## GeSiC2 [P-4m2], (100) plane strained biaxially by +1%
HSE06@PBE results
calculated direct gap Eg,dir: 2.594 eV

## AlGaN2 [R-3m]
DFT (PBEsol) results
calculated direct gap Eg,dir: 2.789 eV

## xenotime yttrium(III) phosphate
DFT (PBEsol) results
calculated direct gap Eg,dir: 6.075 eV
experiment: optical gap 8.55 eV (powder, 7 K, exciton peak in VUV luminescence excitation spectrum)

## Ga2AlSb3 [I-4m2]
HSE06@PBE results
calculated direct gap Eg,dir: 0.995 eV

## InAlP2 [P3m1], on the lattice of GaAlP2
GW (G0W0@PBE) results
calculated direct gap Eg,dir: 2.798 eV
experiment: Al0.5In0.5P (alloy, F-43m): smallest direct gap 2.69 eV (film, 5 K)

## NaNCO [R3m], (0001) plane strained biaxially by +2%
HSE06@PBE results
calculated direct gap Eg,dir: 6.102 eV

## B1 sodium iodide, external pressure of 1 GPa
DFT (PBE) results
calculated direct gap Eg,dir: 3.931 eV
experiment: NaI (Fm-3m) at ambient pressure: band gap 5.96 eV (from Wannier series limit, n=1 and 2 lines, optical exciton series)

## GaAs (gallium monoarsenide), (111) plane strained biaxially by -4.5%
GW (G0W0@LDA) results
calculated direct gap Eg,dir: 1.072 eV
experiment: unstrained GaAs (sphalerite, F-43m): band gap 1.43 eV (at Γ)

## calcite-type indium(III) borate
PBE0 results
calculated direct gap Eg,dir: 5.926 eV

## GaBNP [P3m1], (0001) plane strained biaxially by +3.6%
HSE06@PBE results
calculated direct gap Eg,dir: 1.087 eV

## InP (indium monophosphide), (001) plane strained biaxially by +1.5%
RPBE results
calculated direct gap Eg,dir: 0.247 eV
experiment: unstrained InP (zincblende, F-43m): band gap 1.34 eV (300 K, direct)

## niningerite (magnesium monosulfide), external pressure of 10 GPa
DFT (PBEsol) results
calculated direct gap Eg,dir: 4.578 eV

## zinc-blende CdSe [F-43m]
rSCAN results
calculated direct gap Eg,dir: 0.987 eV
experiment: band gap 1.7 eV (zincblende, 300 K)

## NaTaN2 [R-3m], (11-20) plane strained biaxially by -1.6%
r2SCAN meta-GGA results
calculated direct gap Eg,dir: 2.061 eV

## zinc-blende BP [F-43m], at 4 GPa
TPSS results
calculated direct gap Eg,dir: 3.737 eV
experiment: BP (F-43m): smallest direct gap 4.25 eV (film, photo- and electroreflectance)

## beta-carborundum, (001) plane strained biaxially by -0.5%
PBE+D3(BJ) results
calculated direct gap Eg,dir: 4.778 eV
experiment: unstrained SiC (3C, F-43m): smallest direct gap 5.8 eV (X5v-X1c critical point transition, assigned with band calculation, reflectivity)